Simulation summary

With hybrid DFT (HSE06), we obtain for Mg3Mn2HgTe6 (P3m1) (remark: not the ground state; without LO-TO splitting) a top optical phonon of 276 cm-1.

Calculations on Zr6ScGa2C3 (C2/m) with BEEF-vdW yield a density of states within about 0.4 eV of the Fermi level of 0.823 states/eV per atom.

With hybrid DFT (HSE06), we obtain for PbSn2S3 (P-3m1) (on the lattice of PbSn2Se3) a calculated smallest direct gap of 0.381 eV.

With DFT-PBEsol, we obtain for triclinic Mg4Sn3GeAs8 (P1, triclinic) a bulk modulus of 52 GPa.

As measured, KHF2 (I4/mcm) has a highest zone-centre phonon of 1450 cm⁻¹ (infrared absorption between 90 and 293 K). Calculations on rhombohedral KHF2 (R-3m, rhombohedral) with r2SCAN+D3(BJ) (remark: without LO-TO splitting) yield a top optical phonon of 1383 cm-1.

Calculations on orthorhombic BeZnTe2 (Pmc21, orthorhombic) with DFT-PBEsol yield a mean electron mass of 0.31 m_e.

When Cd (P63/mmc) at ambient pressure is measured, the volume is 21.59 Å³/atom (diffraction). Calculations on hcp Cd (P63/mmc, hexagonal) (at a pressure of 3 GPa) with PET-OMat-S (machine-learned potential) (remark: doubtful: it relaxed to a cell whose proportions differ from the given one's by over 8%) yield a volume of 21.2 Å³/atom.

With WC, we obtain for BaCdBiF (P4/nmm) (on the lattice of BaMgBiF) a calculated smallest direct gap of 0.163 eV.

With HISS, we obtain for ZnTl2SnSb4 (I-42m) a calculated band gap of 0.00 eV.

Calculations on hexagonal SnFe3Ge2 (P6/mmm, hexagonal) (-1.5% [11-20] uniaxial strain, lateral dimensions fixed) with DFT-PBEsol (remark: without LO-TO splitting) yield a top optical phonon of 320 cm-1.

With HISS, we obtain for monoclinic Cu10SnGe (C2/m, monoclinic) (at a pressure of 1.5 GPa) a volume of 12.8 Å³/atom.

Calculations on tetragonal IrSe2 (P42/mnm, tetragonal) with optB88-vdW yield a density of states within about 0.2 eV of the Fermi level of 1.187 states/eV per atom.